DFT results

Q: What does BLYP give for a two-dimensional structure of In2SeS (biaxially strained in plane by +1.2%) (remark: doubtful)?
A: The ionization energy is 5.92 eV.

Q: What does PET-OMat-S+D3(BJ) (machine-learned potential) give for MoSeTe in P3m1?
A: The energy relative to the P-6m2 order with 0% unlike pairs is 0.872 meV/atom.

Task: estimate the DFT-PBE result for ZrWC2 in P-6m2.
Answer: density of states within about 0.2 eV of the Fermi level 0.170 states/eV per atom, mean Fermi velocity 4.879 10⁵ m/s, shear modulus (Hill average) 149.5 GPa, Young's modulus (Hill average) 382.6 GPa, elastic constant C11 526.0 GPa and elastic constant C12 182.3 GPa

Q: What does DFT-PBE give for Sn3GeSi2N8 in Pm (+2% (001) biaxial strain, out-of-plane dimension fixed)?
A: The mean distance to the nearest neighbour is 1.870 Å, the shortest distance from Si to its first shell of neighbours is 1.757 Å and the longest distance from Si to its first shell of neighbours is 1.878 Å.

Task: estimate the HSE06@PBE result for NaAg2SbS4 in I-42m.
Answer: calculated smallest direct gap 1.647 eV

Task: estimate the DFT-PBE result for orthorhombic tridymite (silica) in C2221 (uniaxial ε_[100] = +1%, ε_⊥ = 0) (remark: doubtful).
Answer: hole mass (harmonic mean over directions) 2.346 m_e

Q: What does SCAN give for HAlO2 in Pmn21 (at 10 GPa)?
A: The calculated smallest direct gap is 7.566 eV.

Task: estimate the DFT-PBE result for Pb2HfSnO6 in P4/mmm.
Answer: volume 14.2 Å³ per atom

Q: What does DFT-PBEsol give for Pb4Se3Te in C2/m (+0.75% biaxial strain in the (100) plane) (remark: doubtful: the gap is so narrow that the bands may be inverted)?
A: The electron effective mass is 0.11 electron masses.

Q: What does EAM (force field) give for Fe2CoAl in P4/mmm ([110]–[001] shear strain: +1.5%) (remark: doubtful: it relaxed to a cell whose proportions differ from the given one's by over 8%)?
A: The energy relative to the unstrained cell is 0.793 meV/atom and the shear stress is 1.357 GPa.

Task: estimate the DFT-PBEsol result for Pb2MgSe2Te in P-3m1 (+0.8% axial strain in the [0001] direction).
Answer: electron effective mass 0.20 electron masses

When unstrained NbN (P63/mmc) is measured, the volume is 10.55 Å³/atom (diffraction).
Q: What does DFT (LDA) give for δ′-NbN in P63/mmc (-1% uniaxial strain along [0001])?
A: The volume is 10.1 Å³ per atom.

Task: estimate the PBE+D3(BJ) result for MoNbS2Se2 in P3m1.
Answer: formation energy -0.91 eV per atom

Q: What does r2SCAN+rVV10 give for Hf2S3Te in P3m1 (remark: doubtful: it includes the strain energy of another functional's geometry)?
A: The formation energy is -1.63 eV per atom.

Q: What does DFT-PBE give for WReSe4 in P-6m2 (remark: doubtful: it includes the strain energy of another functional's geometry)?
A: The formation energy is -0.29 eV per atom.

Q: What does TPSS give for Al2AsSb in P-4m2?
A: The lowest optical phonon at the zone centre (negative if imaginary) is 78.59 cm⁻¹.

Task: estimate the DFT-PBEsol result for lithium scandium tetrafluoride in R-3m (at a pressure of 7.5 GPa).
Answer: calculated band gap 5.91 eV

Q: What does PET-OMat-S (machine-learned potential) give for Tl2Ge2Cl3Br3 in P-4m2 (at a pressure of 1 GPa)?
A: The volume is 30.6 Å³ per atom.

Q: What does DFT-PBEsol give for CdPb3SeTe3 in P4/mmm?
A: The calculated band gap is 0.00 eV.

Q: What does r2SCAN+D3(BJ) give for a sheet of SnS2 (+4% uniaxial strain along a shortest lattice vector, other dimensions held) (remark: without LO-TO splitting)?
A: The highest zone-center phonon is 349 cm⁻¹.

Task: estimate the SCAN result for a two-dimensional structure of WMoS2Te2.
Answer: ionization energy 5.25 eV

Q: What does DFT-r2SCAN give for Ti3MoSi3Ge in Pmm2 ((100) biaxial strain, ε = +1.6%)?
A: The lattice constant a is 3.484 Å, the lattice constant b is 4.532 Å, the lattice constant c is 7.618 Å, the density is 5.472 g/cm³, the mean distance to the nearest neighbour is 2.567 Å and the shortest distance from Mo to its first shell of neighbours is 2.578 Å.

Q: What does PBE+D3(BJ) give for SrBiCuSe3 in Cmcm (in the unit cell of SrBiCuS3)?
A: The hole mass (harmonic mean over directions) is 0.279 m_e.

Q: What does mBJ give for Pb2BiTaO6 in Pmm2?
A: The calculated smallest direct gap is 2.778 eV.